Within LDA, a sheet of orthorhombic GeS [Pnma] (2 layers) is found to have a conduction band minimum below the vacuum level of 3.65 eV. Experimentally, GeS (Pnma) has an electron affinity of 4.11 eV (photoemission ionisation energy minus band gap).